[r2SCAN+rVV10] ZrTiO4 (zirconium titanate) (P-3m1) (remark: doubtful: it includes the strain energy of another functional's geometry): E_form = -3.31 eV/atom; vs experiment: ZrTiO4 (Pbcn): formation enthalpy = -2024.1 kJ/mol (298 K)
[GGA-PBE] B3InN4 (P-6m2): wavenumber of the lowest-lying optical phonon at the Brillouin zone centre (negative if imaginary) = -545.1 1/cm
[GGA-PBEsol] Ni3Cu3Sn2 (R-3m), at 2.5 GPa: DOS within ~0.2 eV of EF = 0.406 states/eV per atom
[MS2] Be2ClInN2 (P-6m2) (remark: doubtful): reciprocal of the direction-averaged inverse hole effective mass = 0.859 mₑ
[RPBE] Ir3O8Ti (Cmmm): DOS within ~0.4 eV of EF = 0.410 states/eV per atom
[AM05] C (Fd-3m): calculated direct gap Eg,dir = 5.521 eV; vs experiment: smallest direct gap = 7.0 eV (diamond, approximate, optical spectrum threshold)
[LDA] PtAs2 (platinum diarsenide) (P-3m1): DOS within ~0.2 eV of EF = 0.417 states/eV per atom, average electron speed at the Fermi level = 10.37 10⁵ m/s
[PBE+D3(BJ)] GaSbSe2Te (R3m): average volume per atom = 25.6 Å3/atom
[PET-OMat-S (machine-learned potential)] FePt (iron platinum) (R-3m): E_form = -0.14 eV/atom; vs experiment: FePt (P4/mmm): formation enthalpy = -45.9 kJ/mol (give or take 0.02)
[SCAN] LiB (P63/mmc), +2.25% shear strain between [0001] and [1-100]: calculated band gap = 0.00 eV
[GW (G₀W₀@PBEsol)] Cu2GaInO4 (P-3m1), using the Cu2InAlO4 cell parameters: calculated band gap = 1.77 eV
[PW91+U] Ba2FeLaO6 (Fm-3m): calculated band gap = 0.68 eV
[GGA-PBEsol] Ag3Cu2NiSn2 (Pmm2), -2.25% biaxial strain in the (001) plane: average volume per atom = 15.6 Å3/atom
[BLYP] ZrOS (zirconium oxysulfide) (I-4m2) (remark: doubtful: it includes the strain energy of another functional's geometry): E_form = -2.20 eV/atom
[PBE+D3(BJ)] Ga2SeTe (P-6m2), uniaxial strain ε = -2.4% along [11-20]: c lattice constant = 16.37 angstrom, theoretical density = 5.339 g cm⁻³, mean nearest-neighbor separation = 2.508 angstrom, smallest first-neighbour distance of gallium = 2.437 angstrom, maximum distance from Ga to its first-shell neighbors = 2.638 angstrom, average transverse strain = 0.524 %
[r²SCAN] In2AsSb (P-4m2), on the lattice of In2PSb (remark: doubtful: the gap is so narrow that the bands may be crossed or inverted): calculated direct gap Eg,dir = 0.040 eV; vs experiment: InAs0.50Sb0.50 (alloy, zinc blende, F-43m): band gap = 0.11 eV (film, 5 K, magneto-infrared transmission)
[GGA-PBEsol] LiNbO3 (lithium niobate) (C2/c): unit-cell parameter a = 5.581 angstrom, b = 8.729 angstrom, c lattice constant = 9.815 angstrom, theoretical density = 4.115 g cm⁻³, mean nearest-neighbor separation = 1.942 angstrom, lattice angle β of the conventional cell = 93.40 °; vs experiment: LiNbO3 (ilmenite, R3c): density = 4.628 g/cm³ (single crystal)
[GGA-PBEsol] LiS2Sc (R-3m), -3% isotropic strain within the (0001) plane: strain energy = 16.24 meV/atom, average in-plane stress (tensile positive) = -5.204 GPa
[r2SCAN+rVV10] 2H-tantalum disulfide (P6_3/mmc): DOS within ~0.2 eV of EF = 0.710 states/eV per atom
[r2SCAN+D3(BJ)] MoVS2Te2 (P3m1) (remark: doubtful: it includes the strain energy of another functional's geometry): E_form = -0.66 eV/atom
[r²SCAN] Cu2InAlO4 (P-3m1), +1.2% uniaxial strain along [1-100]: strain energy = 0.831 meV/atom, σ (uniaxial, tension positive) = 1.865 GPa
[r2SCAN+rVV10] CdS (cadmium sulfide) (P6_3/mmc): average volume per atom = 20.4 Å3/atom; vs experiment: CdS (F-43m): volume = 24.81 Å³/atom (diffraction)
[r²SCAN] Ba2O6SnTi (P4/mmm): unit-cell parameter a = 4.074 angstrom, c lattice constant = 8.114 angstrom, theoretical density = 6.624 g cm⁻³, mean nearest-neighbor separation = 2.172 angstrom
[r²SCAN] HfSiO4 (I41md), at 5 GPa: volumetric change = -1.996 %